DFT results

Zn35Pd2O39 [P3, trigonal] by HSE06 -> volume per atom 11.7 A^3/atom
CsScTe4 [C2/c] by r2SCAN+rVV10 -> volume per atom 37.5 A^3/atom
Pd9Zn9Si2 [P21/c, monoclinic] by r²SCAN -> volume per atom 14.5 A^3/atom
NaSr4GeSe4 [P-4, tetragonal] by r2SCANh -> volume per atom 30.1 A^3/atom
Fe3Ni9Zn2P7 [P-6] by r²SCAN -> volume per atom 11.6 A^3/atom
KBaZnAlTe4 [I222, orthorhombic] by r2SCAN+rVV10 -> volume per atom 31.2 A^3/atom
In2Hf8N9 [R-3m, rhombohedral] by r²SCAN -> volume per atom 13.2 A^3/atom
ScZr3C3N [R3m] by r²SCAN -> volume per atom 12.7 A^3/atom
NaLi6V8B18F2 [P3m1] by r²SCAN -> volume per atom 9.6 A^3/atom
CaBe2Ge2 [I4/mmm, tetragonal], ISPIN = 1 by r²SCAN -> volume per atom 16.0 A^3/atom; vs measured: CaBe2Ge2 (P4/nmm): volume 16.03 Å³/atom (diffraction)
K3LiMo3Se5 [P-1, triclinic] by r²SCAN -> volume per atom 25.0 A^3/atom
Pb4Os4O13 [F-43m, cubic] by r²SCAN -> volume per atom 13.3 A^3/atom
MnGeO3 [Pbca] by r2SCAN+U -> volume per atom 12.3 A^3/atom; vs measured: volume 12.07 Å³/atom (diffraction)
Hf14Os20CuGa11 [I-4], no spin by r²SCAN -> volume per atom 16.0 A^3/atom
copper monotelluride [C2/m, monoclinic], ISPIN = 1 by r²SCAN -> volume per atom 24.3 A^3/atom; vs measured: CuTe (Pmmn): volume 21.37 Å³/atom (diffraction)
KTaN2 [Cmce] by r²SCAN -> volume per atom 20.1 A^3/atom
Hf4Zr2SiN8 [I4/mmm, tetragonal] by r²SCAN -> volume per atom 11.9 A^3/atom
GdAsO3 [Pnma, orthorhombic] by r²SCAN -> volume per atom 14.4 A^3/atom
Ni4Zn3Si2 [P4/mmm] by r²SCAN -> volume per atom 12.0 A^3/atom
Bi2V4O13 [Cmc21, orthorhombic] by r2SCAN+rVV10 -> volume per atom 11.9 A^3/atom
molybdenum(III) oxide [Pbcn, orthorhombic] by r²SCAN -> volume per atom 10.4 A^3/atom
KAlSi2S6 [I4/mcm, tetragonal] by r2SCAN+rVV10 -> volume per atom 25.6 A^3/atom
GdZr6VO16 [P1, triclinic] by r²SCAN -> volume per atom 11.8 A^3/atom
NiInAlBr6 [P-1, triclinic] by r2SCAN+U -> volume per atom 33.3 A^3/atom
Ra2Fe2GeO7 [P21] by r2SCAN+U -> volume per atom 17.1 A^3/atom
Li2NiTeO6 [P-31c, trigonal] by r2SCAN+rVV10 -> volume per atom 9.8 A^3/atom
Ba2Pa2Hf2SbN6 [I4/mmm, tetragonal] by r2SCAN+rVV10 -> volume per atom 18.2 A^3/atom
Th2CuGa2Si3 [P3m1, trigonal] by r²SCAN -> volume per atom 20.5 A^3/atom
Ra2ZnTeO6 [R-3m] by r²SCAN -> volume per atom 14.8 A^3/atom
CsLa3Ir3Si10 [Cmcm, orthorhombic] by r²SCAN -> volume per atom 20.2 A^3/atom
Cu2ReCl6 [R-3, rhombohedral] by r2SCAN+rVV10 -> volume per atom 21.2 A^3/atom
Ni4GaSi7 [I41/a, tetragonal] by r²SCAN -> volume per atom 13.1 A^3/atom